{"formula": "KAl2PSe2", "sg": "P-4m2", "xc": "r2SCAN", "calculated Eg [eV]": 2.12}
{"formula": "BiNi3Sn", "sg": "Pnma, #62", "case": "(001) surface", "xc": "r2SCAN", "remark": "on (001), C next to Ni, O to Ni and Sn", "r2SCAN energy of CO2 fragments coadsorbed on neighboring sites [eV]": 0.19}
{"formula": "B2MgNi3", "sg": "P6_222, #180", "case": "(10-10) surface", "xc": "RPBE", "RPBE-calculated carbon adsorption energy ΔE_C* [eV]": 1.82}
{"formula": "B3La2O9Y", "sg": "C2/c, #15", "xc": "r2SCAN", "ΔHf [eV per atom]": -3.32}
{"formula": "AsHgIO3", "sg": "R-3, #148", "case": "(0001) surface", "xc": "r2SCAN+rVV10", "surface formation energy [J/m^2]": 0.10}
{"formula": "tetragonal perovskite O3PbV", "xc": "r2SCAN+rVV10", "ρ_calc [g/cc]": 7.71, "energy relative to competing phases [meV atom⁻¹]": 19, "atomization energy per atom [eV per atom]": 5.49}
{"formula": "La2B4O9", "sg": "P-1", "case": "(10-1) surface", "xc": "r2SCAN", "ionization energy [eV]": 7.10}
{"formula": "O5Ta2", "sg": "I4_1/amd, #141", "measured": "O5Ta2 (Amm2): band gap = 4.0 eV (powder, diffuse reflectance)", "xc": "HSE06", "calculated Eg [eV]": 3.80}
{"formula": "O8S4Se3TeZr8", "sg": "P4mm, #99", "case": "hydrogen at an interstitial site (H_{i})", "xc": "the study of a defect (r2SCAN+rVV10, against HSE06's band edges)", "defect formation energy (DFE) with EF at the center of the band gap, under defect-favoring growth conditions [eV]": 1.03}
{"formula": "AsClO4Sr2", "sg": "P2_1/c, #14", "xc": "HSE06", "HSE06 Fermi surface complexity factor for electrons": 1, "smallest principal electron effective mass (HSE06) [m_e]": 0.45, "HSE06 electron effective mass along the heaviest direction [m_e]": 0.50, "HSE06 minimum direct CB1–CB2 splitting near the CBM [eV]": 1.33, "assured Nv*K* for electrons (HSE06)": 1, "assured DOS mass md* for electrons from HSE06 [m_e]": 0.46}
{"formula": "Ca9O9Re", "sg": "P4/nmm, #129", "xc": "r2SCAN", "ρ_calc [g/cc]": 4.38, "energy relative to competing phases [meV atom⁻¹]": 49, "atomization energy per atom [eV per atom]": 5.73, "electronic density of states at the Fermi level N(EF) [per eV per atom]": 0.04}
{"formula": "hollandite-type IrO2", "xc": "r2SCAN", "maximum magnetic moment on an individual atom [Bohr magnetons]": 0.27, "volume magnetization μ0M [T]": 0.00, "magnetic energy difference ΔE = E_other − EFM (lowest-energy other order) [meV per magnetic atom]": -6}
{"formula": "Ag2PbSe3", "sg": "Cc, #9", "xc": "r2SCAN", "modulus of elasticity in shear [GPa]": 10, "elastic modulus [GPa]": 28}
{"formula": "PtTiO4", "sg": "Cmmm", "case": "neutral O vacancy, O-rich", "xc": "r2SCAN", "formation energy [eV]": 2.73}
{"formula": "Al2MgO8Si2", "sg": "Cmce, #64", "case": "(120) surface, alternate slab termination", "xc": "r2SCAN", "surface formation energy [J/m^2]": 2.52}
{"formula": "Hf5N10Y4", "sg": "C2/m, #12", "xc": "r2SCAN", "volume per atom [Å^3/atom]": 13.6}
{"formula": "GaMg2Rh", "sg": "Fm-3m, #225", "xc": "r2SCAN", "bulk modulus [GPa]": 93}
{"formula": "TlBa2F7", "sg": "R-3", "xc": "r2SCAN", "modulus of elasticity in shear [GPa]": 26, "elastic modulus [GPa]": 70}
{"formula": "Rb2HgH4", "sg": "Pnma", "xc": "r2SCANh", "ΔHf [eV per atom]": -0.20}
{"formula": "LaIr3O6", "sg": "C2/m", "xc": "r2SCAN", "modulus of elasticity in shear [GPa]": 70, "elastic modulus [GPa]": 181}
{"formula": "HoTe2", "sg": "Pnnm, #58", "xc": "r2SCAN", "ρ_calc [g/cc]": 6.67, "energy relative to competing phases [meV atom⁻¹]": 53}
{"formula": "Ba4O4Rb", "sg": "I4/mmm, #139", "xc": "r2SCAN", "volume per atom [Å^3/atom]": 26.1}
{"formula": "TaNiPd", "sg": "P4/nmm", "xc": "the RPA on the rivals' mixture (on r2SCAN's orbitals)", "RPA energy with respect to decomposition products [meV atom⁻¹]": 20}
{"formula": "Bi2S2Se", "sg": "Pnma, #62", "xc": "G0W0 with spin-orbit coupling", "calculated Eg [eV]": 1.25}
{"formula": "AsGaO4", "sg": "Imma, #74", "xc": "r2SCAN+rVV10", "conduction-band effective mass [m_e]": 0.27}
{"formula": "Co6B2As", "sg": "Immm", "xc": "r2SCAN", "calculated Eg [eV]": 0.00}
{"formula": "SeZn", "sg": "P-3m1, #164", "measured": "SeZn (F-43m): density = 5.27 g/cm³ (Irtran 4), cohesive energy = 2.58 eV per atom (printed per chemical bond, four bonds per atom pair)", "xc": "r2SCAN", "ρ_calc [g/cc]": 3.51, "energy relative to competing phases [meV atom⁻¹]": 191, "atomization energy per atom [eV per atom]": 2.66}
{"formula": "Hf2Mn4Si5", "sg": "Ibam", "xc": "r2SCAN", "ρ_calc [g/cc]": 7.79, "energy relative to competing phases [meV atom⁻¹]": -4, "atomization energy per atom [eV per atom]": 5.01, "electronic density of states at the Fermi level N(EF) [per eV per atom]": 0.31}
{"formula": "Ba8O24Ta4Zr3", "sg": "I4/mmm, #139", "xc": "r2SCAN", "net magnetic moment μ [μB per atom]": 0.00}
{"formula": "TiSi39C40", "sg": "Cm", "xc": "r2SCAN", "net magnetic moment μ [μB per atom]": 0.00}
{"formula": "Mo2RuTe4", "sg": "P-1, #2", "xc": "HSE06", "calculated smallest direct band-gap energy Eg,dir [eV]": 0.44, "calculated fundamental gap including spin–orbit effects [eV]": 0.20}
{"formula": "distorted rutile MoO2", "xc": "r2SCAN", "remark": "the magnetic order is undecided", "magnetic energy difference ΔE = E_other − EFM (lowest-energy other order) [meV per magnetic atom]": -3}